First-principles data

| Formula | Symmetry | Method | Cell volume per atom [Å3/atom] | experimental value |
|---|---|---|---|---|
| ThY3K4S8 | R-3m | r2SCAN+rVV10 | 25.8 | - |
| LiEu2AlC4N8 | C2/c | r2SCAN meta-GGA | 13.9 | - |
| ZnNi2Mg3La2 | Cm | r2SCAN meta-GGA | 21.2 | - |
| C19H16N2O2S | P-1 | r2SCAN+rVV10 | 9.5 | - |
| AlZrRu2 | P4/mmm | r2SCAN meta-GGA | 15.3 | - |
| Zr5Na4O12 | P-3m1 | r2SCAN meta-GGA | 14.3 | - |
| MnNiZn6 | P4/mmm | r2SCAN meta-GGA | 13.2 | - |
| CsMgScF6 | Imma | r2SCAN meta-GGA | 16.4 | - |
| brownmillerite Co2La2O5 | - | r2SCAN+U | 13.8 | - |
| Zn3CuLa2 | Fmmm | r2SCAN meta-GGA | 22.1 | - |
| Tl2GeAs2Te6 | P-3 | r2SCAN+rVV10 | 32.3 | - |
| ZnIr5Mo4 | P4/mmm | r2SCAN meta-GGA | 14.5 | - |
| V2MnO4 | P21/c | r2SCAN+U | 10.1 | V2MnO4 (Fd-3m): volume 11.04 Å³/atom (diffraction) |
| SnSrSe2 | P21/c | r2SCAN+rVV10 | 29.3 | - |
| PtTa2Te6 | C2/m | r2SCAN+rVV10 | 27.4 | - |
| SnCaSr2H2 | Cmcm | r2SCAN+rVV10 | 25.1 | - |